At the PET-OMAD-S (machine-learned potential) level, MgLi4P2 [P42/mnm] shows an average volume per atom of 14.7 Å3/atom. According to DFT-PBEsol, tetragonal CsF$_4$TlZn [I4mm, #107] has an average volume per atom of 18.0 Å3/atom. At the DFT (LDA) level, r-boron nitride [R3m, #160] (-1% uniaxial deformation along [11$\bar{2}$0]) shows an average volume per atom of 8.4 Å3/atom. Measurements on unstrained BN (F-43m) find a volume of 5.91 Å³/atom (diffraction). At the DFT (LDA) level, tetragonal HI$_2$K [I4/mcm, #140] shows an average volume per atom of 30.6 Å3/atom.